Computed values

TiSn2Se6 [P-3m1] was studied in PBE+rVV10L (remark: doubtful: the gap is so narrow that the bands may be crossed or inverted), where its theoretical smallest direct gap equals 0.261 eV.
rhombohedral yttrium indium nitride (Y2In3N5) [R-3m] was studied in AM05, where its theoretical smallest direct gap equals 1.350 eV.
InAl3N4 [P3m1] (-1.2% uniaxial strain along [0001]) was studied in DFT (LDA), where its theoretical smallest direct gap equals 1.591 eV.
Within HSE06@PBE, stishovite (SiO2) [P42/mnm] (at 4 GPa) is found to have a theoretical smallest direct gap of 7.768 eV. In the lab, SiO2 (P42/mnm) at ambient pressure shows an optical gap of 8.75 eV (single crystal, 290 K, optical absorption threshold).
wurtzite CuI (+3% uniaxial strain along [0001]) was studied in AM05, where its theoretical smallest direct gap equals 1.152 eV. Measurements on unstrained CuI (F-43m) find a band gap of 3.0 eV.
Within DFT-PBEsol, ZnTe [P6422] is found to have a theoretical smallest direct gap of 0.451 eV. In experiments on ZnTe (F-43m), the band gap is 2.3 eV (300 K).
monoclinic magnesium cadmium zinc oxide (MgCdZn4O6) [Cm] was studied in HSE06@PBE, where its theoretical smallest direct gap equals 2.505 eV.
wurtzite ZnS [P6_3mc] (-3.6% biaxial strain in the (11-20) plane) was studied in HSE06@PBE, where its theoretical smallest direct gap equals 3.350 eV. Experimentally, unstrained ZnS (2H, P63mc) has a band gap of 3.91 eV (2 K, gap at Gamma).
trigonal SiH [P-3m1] (-2% biaxial strain in the (0001) plane) was studied in rev-vdW-DF2, where its theoretical smallest direct gap equals 2.262 eV.
Within PBE0@PBE, SnCaHf2O6 [Amm2] (on the lattice of SnSrHf2O6) is found to have a theoretical smallest direct gap of 5.129 eV.
Within HSE06@PBE, GaAlN2 [P3m1] (+1% biaxial strain in the (0001) plane) is found to have a theoretical smallest direct gap of 3.480 eV.
Within GW (G0W0 from PBE), Mg2ZnO3 [P-3m1] is found to have a theoretical smallest direct gap of 5.115 eV.
Within GLLB-SC, trigonal PbMgSeTe [P3m1] is found to have a theoretical smallest direct gap of 2.214 eV.
Within HSE06@PBE, rhombohedral yttrium indium aluminum oxide (YInAl2O6) [R32] is found to have a theoretical smallest direct gap of 3.778 eV.
LaYGa2O6 [P4/mmm] (at 6 GPa) was studied in HSE06@PBE, where its theoretical smallest direct gap equals 5.359 eV.
B1 RbBr was studied in DFT-r2SCAN, where its theoretical smallest direct gap equals 4.888 eV. As measured, it has a band gap of 7.4 eV (rocksalt).
Within DFT (LDA), rhombohedral aluminum oxide (Al2O3) [R-3] is found to have a theoretical smallest direct gap of 5.847 eV. Experiment gives Al2O3 (α (sapphire), R-3c) a band gap of 8.8 eV.
Within PBE+D3(BJ), trigonal ordered InSe0.5S0.5 [P-3m1] (+0.5% biaxial strain in the (0001) plane) is found to have a theoretical smallest direct gap of 0.498 eV.
hexagonal intermetallic CdHg2 [P6/mmm] was studied in LAK (remark: doubtful: the gap is so narrow that the bands may be crossed or inverted), where its theoretical smallest direct gap equals 0.815 eV.
Within HSE06@PBE, orthorhombic AsN [Cmc2_1] is found to have a theoretical smallest direct gap of 2.609 eV.
orthorhombic ordered Hf0.25Zr0.75O2 [Cmmm] was studied in DFT (LDA), where its theoretical smallest direct gap equals 3.272 eV.
Within HSE06@PBE, a two-dimensional crystal of Ge4SSeTe2 (+3% biaxial strain in its plane) is found to have a theoretical smallest direct gap of 1.092 eV.
orthorhombic ordered Mg0.5Zn0.5F2 [Cmmm] (-0.8% uniaxial strain along [010]) was studied in HSE06@PBE, where its theoretical smallest direct gap equals 7.809 eV.
Within PBE0@PBE, rhombohedral Hf3Ge3N8 [R3] is found to have a theoretical smallest direct gap of 3.038 eV.